First-principles data

In8SeSTe6 in Cmm2 by PBE0 => calculated smallest direct gap 1.123 eV
CoTaZrSi2 in I-4m2 by DFT-PBE => energy of formation -0.4 eV per atom
AlCuSSe in R3m, -2.25% biaxial strain in the (11-20) plane by DFT-PBE => volume 20 Å³ per atom
Ga2AlN3 in P3m1 by PET-OMat-S (machine-learned potential) => volume 11 Å³ per atom
SnS, two-dimensional structure, on the lattice of SnSe by DFT-PBE => lowest optical phonon at the zone centre (negative if imaginary) 54.89 cm⁻¹
MgAgAs-type PtTiGe, -0.8% biaxial strain in the (001) plane by PBE+SOC => hole mass (harmonic mean over directions) 0.682 m_e
Ge3C2S2 in P3 by DFT-PBEsol => calculated band gap 0.0 eV
MoWO6 in Cmm2 by DFT-PBE (remark: doubtful) => hole mass (harmonic mean over directions) 1.746 m_e
Zn3CdTe4 in P-43m by DFT-PBEsol => shear modulus (Hill average) 20.37 GPa, Young's modulus (Hill average) 53.50 GPa, elastic constant C11 65.03 GPa, elastic constant C12 39.11 GPa, elastic constant C44 27.58 GPa
ZnPt3 in P4/mmm, on the lattice of FePt3 by DFT-PBEsol => mean distance to the nearest neighbour 2.723 Å, mean distance from the Zn site to its 12 nearest neighbours 2.728 Å
SnC2O6 in C222 by DFT-PBE => hole mass (harmonic mean over directions) 2.432 m_e
CuNiIr in Fmm2 by DFT (LDA) => density of states within about 0.2 eV of the Fermi level 1.376 states/eV per atom, mean Fermi velocity 2.680 10⁵ m/s, spin polarisation near the Fermi level -21.62 %, largest spin moment on one atom 0.470 μB
austenite (Fe) by DFT-PBE (remark: not the ground state) => bulk modulus 214 GPa [measured: bulk modulus 127 GPa (fcc, zero-pressure value from linear pressure fit, synchrotron X-ray diffraction)]
Sn2TeSe in Pmc21 by vdW-DF-C09 => volume 29 Å³ per atom
PtSnS4 in C2/m, +2% biaxial strain in the (100) plane, other dimensions held by PBE0@PBE => calculated band gap 1.8 eV
LaLuO2S in P3m1, +1.5% biaxial strain in the (0001) plane by DFT-PBE => lowest optical phonon at the zone centre (negative if imaginary) 45.65 cm⁻¹
NiPdSi2 in P21 by optB86b-vdW => density of states at the Fermi level 0.252 states/eV per atom
SnSi5C6 in P3m1 by GFN1-xTB (tight binding) => bulk modulus 201 GPa
cubic perovskite AlLaO3, +3.38% shear strain between [001] and [110] by DFT-PBEsol => energy relative to the unstrained cell 6.107 meV/atom, shear stress 5.415 GPa
Ga4SeTe5 in Cm by rev-vdW-DF2 => density of states within about 0.2 eV of the Fermi level 0.292 states/eV per atom
Al2Ga3P5 in R3m, on the lattice of Ga3Al2As5 by PBE+D4 => calculated band gap 1.2 eV
C15 V2Zr by DFT-PBE => volume 17 Å³ per atom [measured: volume 17.23 Å³/atom (diffraction)]
Ge3Si in P-4m2 by GFN1-xTB (tight binding) => lowest optical phonon at the zone centre (negative if imaginary) 69.90 cm⁻¹
alpha-TiNBr in Pmmn, +0.75% biaxial strain in the (001) plane by DFT (LDA) (remark: doubtful: the result may have an error that comes from the set-up or the analysis) => mean electron mass 0.22 electron masses
SnSi3 in R3m, +1.5% uniaxial strain along [11-20] by PET-OMAD-S (machine-learned potential) => lowest optical phonon at the zone centre (negative if imaginary) 63.56 cm⁻¹
wurtzite InAs in P6_3mc by DFT-PBEsol => volume 28 Å³ per atom [measured: InAs (F-43m): volume 27.79 Å³/atom (diffraction)]
WMo2ReS8 in P-6m2, +3% uniaxial strain along [11-20], other dimensions held by PBE+D3(BJ) => density of states within about 0.4 eV of the Fermi level 0.271 states/eV per atom, energy relative to the unstrained cell 7.620 meV/atom, uniaxial stress, positive in tension 4.594 GPa
CsRbPtI6 in F-43m, -0.8% biaxial strain in the (111) plane by DFT-r2SCAN => energy relative to the unstrained cell 0.471 meV/atom, mean in-plane stress, positive in tension -0.207 GPa
GeSiO4 in P6_3mc by DFT (LDA) (remark: doubtful: it includes the strain energy of another functional's geometry) => energy of formation -2.4 eV per atom
Ga4Sb3N in P-43m by DFT-PBEsol => density of states within about 0.2 eV of the Fermi level 0.448 states/eV per atom
Ru3NiSi4 in Pm, -3.6% biaxial strain in the (100) plane by PBEsol+SOC => density of states within about 0.2 eV of the Fermi level 0.370 states/eV per atom
SnMnO2Br2 in Pmm2 by vdW-DF-cx => net moment 0.0 μB per atom